tetragonal IrCo5Ni (I4mm) was studied in PBEsol, where its cell volume per atom equals 11.0 Å³ per atom.
triclinic In6Ga2NAs7 (P1) was studied in r2SCAN, where its cell volume per atom equals 23.1 Å³ per atom.
Within SCAN+rVV10, Bi2Se3 (Cm) is found to have a cell volume per atom of 29.2 Å³ per atom. When Bi2Se3 (R-3m) is measured, the volume is 28.38 Å³/atom (diffraction).
Within PBEsol, monoclinic Au6AgIn3 (P21/m) is found to have a cell volume per atom of 19.6 Å³ per atom.
Within PBEsol, monoclinic Ag2HgSnS3Te (Cm) is found to have a cell volume per atom of 25.8 Å³ per atom.
tetragonal ScRuCo2C (P4/mmm) was studied in PBEsol, where its cell volume per atom equals 11.5 Å³ per atom.
Within SevenNet-0+D3(BJ) (machine-learned potential), monoclinic Sr2Ag2ZrSe3S2 (C2/m) is found to have a cell volume per atom of 23.6 Å³ per atom.
Within r2SCAN, orthorhombic Ni5InSn2 (Cmmm) is found to have a cell volume per atom of 14.0 Å³ per atom.